Simulation summary

GaZnZr<sub>4</sub>C<sub>2</sub> (P-6m2) | DFT (PBEsol) (remark: without LO-TO splitting) | ω<sub>max</sub>(Γ): 574 1/cm
Ag<sub>2</sub>AsS<sub>3</sub> (Imm2) | DFT (PBEsol) | lowest optical phonon frequency at Γ (imaginary shown as negative): 38.65 1/cm
Al<sub>2</sub>NiNb (I-4m2), cadmium-for-aluminum substitution (CdAl) (site 2 of 2), 10% Cd substitution | DFT (r2SCAN) | a: 3.846 angstrom | lattice parameter c: 8.018 angstrom | mean distance between the dopant and its 12 nearest neighbours: 2.877 angstrom | change in average atomic volume: 2.067 %
Ag<sub>2</sub>Au<sub>6</sub>Ge (010) surface (Cmmm), 14.1 Å thick | DFT-LDA | electronic density of states near the Fermi level (within about 0.2 eV): 0.354 states/eV per atom
AgPdO<sub>2</sub> (100) surface (C2/m), 11.5 Å thick | DFT (r2SCAN) | valence band maximum below the vacuum level: 4.29 eV
AuIrTi (100) surface (C2/m), 8.7 Å thick | PET-OMAD-S (machine-learned potential) | surface formation energy: 1.97 J/m²
GaPt<sub>12</sub>Y<sub>3</sub> (P4/mmm), neutral platinum vacancy (VPt) (site 5 of 5), supercell of 32 atoms | DFT (PBEsol) | electronic density of states near the Fermi level (within about 0.4 eV): 0.602 states/eV per atom
Ni<sub>6</sub>Pd (R-3m), cobalt-for-nickel substitution (CoNi) (site 2 of 3), 16.7% Co substitution | PBEsol+DMFT | largest paramagnetic-state d-shell local moment at long times: 1.184 μ_B | largest instantaneous d-shell magnetic moment: 1.749 μ_B
Ni<sub>2</sub>MoTi<sub>3</sub> (P4/mmm) | DFT (PBEsol) | volume: 13.9 Å³ per atom
Ir<sub>7</sub>Nb<sub>5</sub> (Pmm2) | hybrid DFT (HSE06) | electronic density of states near the Fermi level (within about 0.4 eV): 0.637 states/eV per atom
SnCuAu<sub>4</sub>Mg<sub>2</sub> (10-10) surface (R-3m), 6.6 Å thick | DFT (PBEsol) | E<sub>vac</sub> − E<sub>F</sub>: 4.27 eV
LaInO (P4/nmm), (100) surface, 10.1 Å film | DFT (PBEsol) | surface formation energy: 0.65 J/m²
Ti<sub>8</sub>C<sub>5</sub> (R-3m), tin-for-titanium substitution (SnTi) (3-fold site), sublattice concentration 1/16 | SOGGA (remark: doubtful: it includes the strain energy of another functional's geometry) | energy of substitution: 1.92 eV
NaIO3 (Pnma) | DFT (PBEsol) | volume: 14.5 Å³ per atom [experiment: volume = 14.94 Å³/atom (diffraction)]
PtCo<sub>4</sub>Ti (F-43m), iridium-for-cobalt substitution (IrCo), sublattice concentration 1/16 | MACE-MPA-0 (machine-learned potential) | energy of substitution: 0.14 eV
AlSr<sub>2</sub>GeP (P2<sub>1</sub>/m) | DFT (r2SCAN) | hole conductivity effective mass (directional harmonic mean): 0.227 m0